K2Ga2As3 (P21/c): theory against experiment

Volume. Calculations give 25.68 Å³/atom with PBEsol, 25.6 Å³/atom with r2SCAN+rVV10, 26.48 Å³/atom with HSE06, 26.17 Å³/atom with r²SCAN and 25.76 Å³/atom with PET-OMAD-S (machine-learned potential). In the lab it is 25.95 Å³/atom (diffraction).